With DFT (PBE), we obtain for the (100) surface of GeSi5 in Imm2 (3.9 Å film, hydrogen-capped) a theoretical smallest direct gap of 2.095 eV.
With optB88-vdW, we obtain for a two-dimensional crystal of PdPtSe₂Te₂ in Pm, no. 6 (2 layers) an energy of cleavage of 0.66 J/m².
With DFT (r2SCAN), we obtain for a (010) slab of calcium difluoride in Pmc2₁, no. 26 (4.2 Å film) an average distance from each atom to its closest neighbor of 2.193 angstrom, a film thickness (nucleus to nucleus) of 2.981 angstrom and a shortest interatomic distance of 2.126 angstrom.
Calculations on neutral Vac_Ga (site 1 of 3) in Ga₃InO₆ in R3, no. 146 (40-atom cell, from the pure elements) with DFT (r2SCAN) yield a formation energy E_f of 9.39 eV.
With DFT-LDA, we obtain for GeS₃SeSn in C2/m, no. 12 (remark: doubtful: the gap is so narrow that the bands may be crossed or inverted) a theoretical electronic band gap of 0.04 eV.
Calculations on the (11-20) surface of alpha-GeTe in R3m (6.2 Å film) with DFT (PBE) yield a theoretical smallest direct gap of 0.743 eV.
With HSE06@PBE, we obtain for W2Mo2Se7Te in P3m1 a theoretical largest energy gap near the Fermi level of 1.059 eV and a theoretical HOMO-LUMO gap of 1.059 eV.
Calculations on a (111) slab of fcc copper (12.6 Å film) with DFT (r2SCAN) yield an E_vac − EF of 4.80 eV. When the (111) surface of Cu (Fm-3m) is measured, the work function is 4.86 eV (single crystal, (111) face, photoelectric).
With DFT (PBEsol), we obtain for a (010) slab of GeSiSn₂ (about 8 Å thick (on the ordered crystal's own axes), with C for the outermost Ge) an average distance from each atom to its closest neighbor of 2.227 angstrom, a z_max − z_min of the atomic positions of 5.445 angstrom and a substituent–host NN distance in the slab of 1.816 angstrom.
With DFT (PBEsol), we obtain for FeNiB2 in I-4m2 a DOS within ~0.4 eV of EF of 0.549 states/eV per atom, a near-EF spin polarization of -40.42 % and a highest spin moment of any atom of 0.924 μ_B.
Calculations on a (11-20) slab of iron platinum in R-3m, no. 166 (4.0 Å film) with MEAM (force field) yield a surface energy per unit area of 2.56 J/m².
Calculations on a (100) slab of InN₅Sc₂Y₂ in C2/m, no. 12 (14.3 Å film) with DFT (PBEsol) yield an average distance from each atom to its closest neighbor of 2.162 angstrom, a film thickness (nucleus to nucleus) of 12.95 angstrom and a shortest interatomic distance of 2.007 angstrom.
Calculations on a (111) film of Na2S (about 11 Å thick, with Ag for the outermost Na) with MS2 yield an EA of 4.37 eV.
With PET-OMat-S (machine-learned potential), we obtain for dilead trioxide in P2₁/c, no. 14 a cell volume per atom of 16.3 Å³/atom. Experimentally, it has a volume of 15.28 Å³/atom (diffraction).
Calculations on a (11-20) slab of magnesium tin nitride in R3m, no. 160 (5.1 Å film) with SevenNet-l3i5 (machine-learned potential) yield a surface energy per unit area of 1.32 J/m².
Calculations on a two-dimensional crystal of AsGeSe with HSE06@PBE yield an ionisation energy of 6.18 eV.
Calculations on Pt substituting for Fe in KFe2As2 in I4/mmm (1 in 10) with DFT (r2SCAN) (remark: doubtful) yield a DOS within ~0.4 eV of EF of 0.425 states/eV per atom, a near-EF spin polarization of -0.77 %, a M_tot per cell of 1.722 μ_B and a highest spin moment of any atom of 2.371 μ_B.
Calculations on Cl_S (site 1 of 4) in S₄Se₄Sn₃Zr in P3m1, no. 156 (1 in 12) with PBE+D3(BJ) yield a cell parameter a of 3.733 angstrom, a c-axis length of 23.75 angstrom, a mean dopant-site bond length (CN = 3) of 2.775 angstrom and a volume change per atom of 0.529 %.
Calculations on a (100) slab of Cu₂Ge₂Th in I4/mmm, no. 139 (6.2 Å film) with DFT (r2SCAN) yield an E_vac − EF of 4.23 eV.
With DFT (PBEsol), we obtain for Cs3KAg4Ti2Te8 in Amm2 (remark: doubtful) an electron effective mass m* of 1.29 m_0.
With DFT (PBE), we obtain for SnPbZrTiO6 in Pmm2 (remark: doubtful) an electron effective mass m* of 0.54 m_0.
Calculations on PbS₃Si in R3c, no. 161 with PET-OMAD-S (machine-learned potential) yield a cell volume per atom of 26.7 Å³/atom.
With DFT (PBEsol), we obtain for a (010) slab of Al₂As₂In₃P₃ in Cm, no. 8 (4.1 Å film) an EA of 3.73 eV.
Calculations on Mn2Fe3 in Immm with MEAM (force field) yield a G_Hill of 44.39 GPa and an aggregate Young's modulus Y (VRH) of 121.2 GPa.
With MACE-MPA-0 (machine-learned potential), we obtain for AlGaGeO₅ in Pc, no. 7 a ΔEf of -2.31 eV per atom.
With DFT (PBE), we obtain for the (010) surface of RhSi in P21/c (6.9 Å film) a surface energy per unit area of 1.68 J/m².
With DFT (r2SCAN), we obtain for the (001) surface of InI in Cmcm (7.0 Å film) an average distance from each atom to its closest neighbor of 3.158 angstrom, a film thickness (nucleus to nucleus) of 4.655 angstrom and a shortest interatomic distance of 3.108 angstrom.
Calculations on neutral Vac_Pd in L10 PdPt in P4/mmm, no. 123 (under -0.5% of biaxial strain in the (001) plane, 32-atom cell, Pd-rich) with DFT (PBEsol) yield a formation energy E_f of 1.23 eV.
With PET-OMat-S (machine-learned potential), we obtain for a (11-20) slab of Cd₂S₃Se₂Zn₃ in R3m, no. 160 (5.9 Å film) a surface energy per unit area of 0.29 J/m².
With DFT (PBE), we obtain for a neutral Ta vacancy in M'-YTaO4 in P2/c (24-atom cell, from the pure elements) (remark: doubtful: it includes the strain energy of another functional's geometry) a formation energy E_f of 17.05 eV.
Calculations on a (010) slab of osmium diselenide in Pnnm, no. 58 (6.0 Å film) with DFT (PBEsol) (remark: doubtful: the gap is so narrow that the bands may be crossed or inverted) yield a theoretical smallest direct gap of 0.203 eV.
Calculations on In2SbAs in P-4m2 with PBE+D3(BJ) yield a maximum zone-centre phonon frequency ω_max of the modelled cell of 199.5 1/cm and a mixing energy relative to InSb and InAs in the F-43m structure of 20.62 meV atom⁻¹.